{"compound": "LiBeSb", "space_group": "P6₃mc", "method": "PBEsol", "volume [Å³/atom]": 16, "observed": "volume = 16.78 Å³/atom (diffraction)"}
{"compound": "MgZnO₂", "space_group": "R-3m", "method": "LDA+U", "lowest optical phonon at the zone centre (negative if imaginary) [cm⁻¹]": 180.2, "mean electronic relative permittivity": 3.715, "long-wavelength refractive index (mean over directions)": 1.927, "birefringence (extraordinary less ordinary index)": -0.020}
{"compound": "LiAg₂NbSe₃S", "space_group": "Cm", "method": "HSE06", "formation energy [eV/atom]": -0.8}
{"compound": "La₂O₂Te", "space_group": "I4/mmm", "system": "uniaxial [110] strain of +2.25%, laterally clamped", "method": "HSE06", "calculated smallest direct gap [eV]": 2.988}
{"compound": "CuAlCl4", "space_group": "I-4", "method": "HSE06", "lattice constant a [Å]": 5.789, "lattice constant c [Å]": 9.980, "density [g/cm³]": 2.307, "mean distance to the nearest neighbour [Å]": 2.188, "mean distance from Al to its 4 nearest neighbours [Å]": 2.153}
{"compound": "hexagonal GaS", "system": "+1.5% [0001] uniaxial strain", "method": "PET-MAD-S 1.6+D3(BJ) (machine-learned potential)", "mean lattice thermal conductivity at 300 K [W/(m K)]": 25.82, "lattice thermal conductivity across the c axis at 300 K [W/(m K)]": 37.92, "lattice thermal conductivity along the c axis at 300 K [W/(m K)]": 1.631, "mean lattice thermal conductivity at 300 K with a single isotope of each element [W/(m K)]": 27.82, "observed": "unstrained GaS (P63/mmc): thermal conductivity = 10 W/(m K) (single crystal, in the basal plane, 295 K, steady-state heat flow)"}
{"compound": "Bi₇SbO₁₂", "space_group": "P1", "method": "LDA", "mean electron effective mass [m_e]": 0.62}
{"compound": "InAlPAs", "space_group": "Pmm2", "system": "(001)-plane biaxial strain: +2%", "method": "PBEsol", "energy relative to the unstrained cell [meV/atom]": 5.509, "mean in-plane stress, positive in tension [GPa]": 1.822}